formula  symmetry  measured  method  remark  result
TiRu2Si2  I4/mmm  -  DFT (r2SCAN)  the magnetic order is undecided  largest atomic magnetic moment 0.68 μ_B; volume magnetization μ0M 0.12 T; absolute spin polarisation at the Fermi level 14 %; ferromagnetic stabilization energy relative to the lowest competing magnetic order 3 meV per magnetic atom
UCoGa5  P4/mmm  -  DFT (r2SCAN)  -  largest atomic magnetic moment 2.16 μ_B; volume magnetization μ0M 0.00 T; absolute spin polarisation at the Fermi level 0.0 %; ferromagnetic stabilization energy relative to the lowest competing magnetic order -81 meV per magnetic atom
GdMg2  No. 194  -  DFT (r2SCAN)  -  largest atomic magnetic moment 7.78 μ_B; volume magnetization μ0M 1.27 T; absolute spin polarisation at the Fermi level 33 %; ferromagnetic stabilization energy relative to the lowest competing magnetic order 20 meV per magnetic atom
ScVSb  No. 63  -  r2SCAN+rVV10  the magnetic order is undecided  largest atomic magnetic moment 1.62 μ_B; volume magnetization μ0M 0.13 T; absolute spin polarisation at the Fermi level 8 %
ZrMoRu2P2  No. 11  -  DFT (r2SCAN)  the magnetic order is undecided  largest atomic magnetic moment 0.35 μ_B; volume magnetization μ0M 0.05 T; absolute spin polarisation at the Fermi level 37 %; ferromagnetic stabilization energy relative to the lowest competing magnetic order 2 meV per magnetic atom
TiOs2Si2  No. 139  -  DFT (r2SCAN)  the magnetic order is undecided  largest atomic magnetic moment 0.59 μ_B; volume magnetization μ0M 0.11 T; absolute spin polarisation at the Fermi level 16 %; ferromagnetic stabilization energy relative to the lowest competing magnetic order 1.9 meV per magnetic atom
CeCuAs2  P4/nmm  -  DFT (r2SCAN)  -  largest atomic magnetic moment 0.78 μ_B; absolute spin polarisation at the Fermi level 0.0 %
Tb2ErNi2  No. 12  -  DFT (r2SCAN)  4f moments left out  largest atomic magnetic moment 0.04 μ_B; volume magnetization μ0M 0.03 T; absolute spin polarisation at the Fermi level 9 %
TiPt2H  No. 119  -  DFT (r2SCAN)  the magnetic order is undecided  largest atomic magnetic moment 0.54 μ_B; volume magnetization μ0M 0.15 T; absolute spin polarisation at the Fermi level 22 %; ferromagnetic stabilization energy relative to the lowest competing magnetic order 0.4 meV per magnetic atom
Pd3PaSe4  No. 131  -  r2SCAN+rVV10  the magnetic order is undecided  largest atomic magnetic moment 1.00 μ_B; volume magnetization μ0M 0.00 T; absolute spin polarisation at the Fermi level 0.0 %; ferromagnetic stabilization energy relative to the lowest competing magnetic order -2 meV per magnetic atom
LiCe2Os  Fm-3m  -  r2SCAN+rVV10  -  largest atomic magnetic moment 0.50 μ_B; volume magnetization μ0M 0.15 T; absolute spin polarisation at the Fermi level 25 %; ferromagnetic stabilization energy relative to the lowest competing magnetic order 1 meV per magnetic atom
V3B5As  No. 164  -  DFT (r2SCAN)  the magnetic order is undecided  largest atomic magnetic moment 0.28 μ_B; volume magnetization μ0M 0.04 T; absolute spin polarisation at the Fermi level 10 %; ferromagnetic stabilization energy relative to the lowest competing magnetic order 0.5 meV per magnetic atom
GdHCl  No. 166  -  r2SCAN+rVV10  -  largest atomic magnetic moment 6.90 μ_B; volume magnetization μ0M 0.00 T; absolute spin polarisation at the Fermi level 0.0 %; ferromagnetic stabilization energy relative to the lowest competing magnetic order -25 meV per magnetic atom
TlMnSbO5  No. 1  -  r2SCAN+U  -  largest atomic magnetic moment 3.30 μ_B; volume magnetization μ0M 0.00 T; absolute spin polarisation at the Fermi level 0.0 %; ferromagnetic stabilization energy relative to the lowest competing magnetic order -13.6 meV per magnetic atom
WFeP2  No. 194  -  DFT (r2SCAN)  -  largest atomic magnetic moment 1.79 μ_B; volume magnetization μ0M 0.00 T; absolute spin polarisation at the Fermi level 0.0 %; ferromagnetic stabilization energy relative to the lowest competing magnetic order -13 meV per magnetic atom
Ra3CoScO6  No. 63  -  DFT (r2SCAN)  -  largest atomic magnetic moment 2.70 μ_B; volume magnetization μ0M 0.00 T; ferromagnetic stabilization energy relative to the lowest competing magnetic order -7.1 meV per magnetic atom
HfV2Ga4  No. 139  -  DFT (r2SCAN)  -  largest atomic magnetic moment 1.38 μ_B; volume magnetization μ0M 0.00 T; absolute spin polarisation at the Fermi level 0.0 %; ferromagnetic stabilization energy relative to the lowest competing magnetic order -94 meV per magnetic atom
Gd3Y2Pt2Sb  No. 121  -  DFT (r2SCAN)  the magnetic order is undecided  largest atomic magnetic moment 7.19 μ_B; volume magnetization μ0M 1.27 T; absolute spin polarisation at the Fermi level 11 %; ferromagnetic stabilization energy relative to the lowest competing magnetic order 4 meV per magnetic atom
CaThSc2Si2  No. 129  -  DFT (r2SCAN)  -  largest atomic magnetic moment 0.49 μ_B; volume magnetization μ0M 0.00 T; absolute spin polarisation at the Fermi level 0.0 %; ferromagnetic stabilization energy relative to the lowest competing magnetic order -9 meV per magnetic atom
MnPtGe  No. 62  MnPtGe (P-62c): saturation moment per atom 1.1 μB (powder, 1.8 K, SQUID magnetometry)  DFT (r2SCAN)  -  largest atomic magnetic moment 4.15 μ_B; volume magnetization μ0M 0.00 T; absolute spin polarisation at the Fermi level 0.0 %; ferromagnetic stabilization energy relative to the lowest competing magnetic order -50 meV per magnetic atom
Mn2Cu3Si  No. 194  -  DFT (r2SCAN)  -  largest atomic magnetic moment 4.00 μ_B; volume magnetization μ0M 0.00 T; absolute spin polarisation at the Fermi level 0.0 %; ferromagnetic stabilization energy relative to the lowest competing magnetic order -117 meV per magnetic atom
CaNi4Zn2  No. 136  -  DFT (r2SCAN)  the magnetic order is undecided  largest atomic magnetic moment 0.21 μ_B; volume magnetization μ0M 0.00 T; absolute spin polarisation at the Fermi level 0.0 %; ferromagnetic stabilization energy relative to the lowest competing magnetic order -1 meV per magnetic atom
Ca2MgGe2  No. 127  -  DFT (r2SCAN)  -  largest atomic magnetic moment 0.04 μ_B; volume magnetization μ0M 0.04 T; absolute spin polarisation at the Fermi level 21 %; ferromagnetic stabilization energy relative to the lowest competing magnetic order 13 meV per magnetic atom
CeAlSi2  P-3m1  -  DFT (r2SCAN)  the magnetic order is undecided  largest atomic magnetic moment 0.90 μ_B; volume magnetization μ0M 0.00 T; absolute spin polarisation at the Fermi level 0.0 %; ferromagnetic stabilization energy relative to the lowest competing magnetic order -1 meV per magnetic atom